DFT results

| Formula | Space group | Case | Method | Remark | Result | experimental value |
|---|---|---|---|---|---|---|
| K3GdF6 | P21/c | - | r2SCANh | - | spin magnetic moment of Gd 6.85 μ_B | - |
| rock-salt PbTe | Fm-3m | - | PBE+D3 | without LO-TO splitting | highest phonon wavenumber at q = 0 (without LO–TO splitting) 47 cm⁻¹ | highest zone-centre phonon = 18 cm⁻¹ (rock salt, 5 K, optical spectroscopy) |
| alpha-lanthanum sulfide | - | - | r²SCAN | - | formation energy per atom -2.52 eV atom⁻¹ | formation enthalpy = -1184 kJ/mol |
| L12-ordered Fe3Pt | - | - | BEEF-vdW, with its ensemble's spread | - | formation energy per atom -0.09 eV atom⁻¹ | - |
| beta-brass (CuZn) | Pm-3m | - | optB88-vdW | - | cell parameter a 2.961 Å | a = 2.96 Å (β', cP2) |
| WCl6 | R-3 | - | RPBE | it relaxed far from the starting structure | formation energy per atom -0.89 eV atom⁻¹ | formation enthalpy = -593.7 kJ/mol (298.15 K) |
| silver | - | - | vdW-DF3-opt2 | - | mean atomic volume 17.2 Å³/atom | volume = 17.06 Å³/atom (diffraction) |
| bismuth telluroiodide | P3m1 | lattice parameters and atomic positions from r2SCAN+rVV10 | LC-ωPBE | - | calculated Eg (direct) 5.51 eV | BiTeI (P-3m1): band gap = 0.38 eV |